Calculated properties

Q: What does PW91 give for a Li₂MnO₂(0001) slab [P3̄m1, trigonal] (thickness t = 10.5 Å)?
A: The ionisation energy is 1.7 eV.

Task: estimate the PBE result for a neutral Si interstitial in diamond cubic elemental silicon (simulation box of 54 atoms).
Answer: largest host-atom relaxation distance 0.088 angstrom

Q: What does rev-vdW-DF2 give for a 2D slab of boron nitride [P6̄m2, hexagonal] (2L)?
A: The calculated minimum vertical band gap is 4.514 eV.
As measured, BN (hexagonal (layered), P63/mmc) has a smallest direct gap of 6.42 eV (film, 300 K, photocurrent excitation spectroscopy).

Q: What does PBEsol give for tetragonal PbTiO3 [P4mm]?
A: The lattice parameter a is 3.862 angstrom.
In the lab, it shows a = 3.904, c = 4.152 Å (tetragonal perovskite, 300 K).

Task: estimate the LDA result for a Nb₂WMo(010) slab [Cmmm, orthorhombic] (thickness t = 4.5 Å).
Answer: density of states N(E) averaged over approximately EF ± 0.2 eV 1.059 states/eV per atom

Q: What does PBE give for a neutral Ge vacancy (site 5 of 6) in SiGe [Cm, monoclinic] (germanium-rich, 36 atoms/cell)?
A: The formation energy E_f is 3.4 eV.

Q: What does r2SCAN+rVV10 give for the (010) surface of Na2LiN3O6 [Imm2] (15.4 Å film) (remark: doubtful: it includes the strain energy of another functional's geometry)?
A: The γ_surf is 0.4 J/m^2.

Task: estimate the r2SCAN0 result for a neutral Ca vacancy in Sr₂CaO₃ [P3̄m1, trigonal] (biaxial ε∥ = -2.4% in (0001) ({111} in cubic indices), 24 atoms/cell).
Answer: calculated largest gap near EF 4.366 eV, calculated energy gap between occupied and unoccupied states 0.000 eV, total spin magnetic moment of the cell 2 Bohr magnetons and maximum spin magnetic moment on a single atom 0.273 Bohr magnetons

Task: estimate the PBE+D3(BJ) result for a 2D slab of alpha-titanium nitride iodide (1-layer).
Answer: average nearest-neighbor distance 2.273 angstrom, height difference Δz between the highest and lowest atoms 5.776 angstrom, lattice parameter a 3.503 angstrom and unit-cell parameter b 3.944 angstrom

Q: What does PBEsol+D3(BJ) give for the (111) surface of antifluorite Li2Se [Fm-3m] (6.9 Å film)?
A: The EA is 0.9 eV.

Task: estimate the SCAN result for a neutral Ta vacancy in NbTaTi₂Si₄ [Pmmm, orthorhombic] (simulation box of 32 atoms).
Answer: density of states N(E) averaged over approximately EF ± 0.4 eV 0.494 states/eV per atom

Task: estimate the PBE result for a neutral N vacancy (site 2 of 8) in SnGeSi₄N₈ [Pm, monoclinic] (28-atom supercell, elemental reference states).
Answer: formation energy E_f 2.2 eV